formula, symmetry, case, observed, method, result
CoLiS₂, I-42d, -, -, r2SCAN, average volume per atom 18.7 Å3/atom
B₂Se₄Sr, Cccm, -, -, PBE, average volume per atom 23.2 Å3/atom
EuIr₂, P6₃/mmc, -, -, r2SCAN, shear modulus 73 GPa; Young's modulus 194 GPa
CsAlMo2O8, P-3m1, -, -, G0W0 from r2SCAN, "calculated Eg,dir − Eg (G0W0, no excitonic effects) 0.00 eV"
Ag₂AsK, I4₁/amd, -, -, HSE06, calculated VBM–CBM gap 0.75 eV
CoMn₂O₆, P4₂/mnm, -, -, r2SCAN, average volume per atom 8.9 Å3/atom
F₆SiSr, Fm-3m, -, -, DD-r2SCANH with spin-orbit coupling, offset of the lowest direct gap above the band gap computed with DD-r²SCANH 0.00 eV
Ba₂Cl₆Ru, Fm-3m, -, -, HSE06, calculated direct gap Eg^dir 3.20 eV
C₄Ta₃W, I4/mmm, "ion: Cu, by: interstitial", -, the learned potential PET-MAD (on structures that it relaxed and DFT didn't), ML-potential diffusion barrier for interstitial Cu 2.25 eV
Pd₂Sn, P-62m, -, -, PBE, magnetic moment per atom 0.00 μB per atom
MgMo₂O₇, C2, -, MgMo2O7 (P21/c): volume 15.68 Å³/atom (diffraction), HSE06, average volume per atom 26.7 Å3/atom
F₄H₂Mn, I4/mcm, -, -, r2SCAN+U+rVV10, crystallographic density Dx 3.47 g/cm³; formation energy with respect to competing phases 31 meV per atom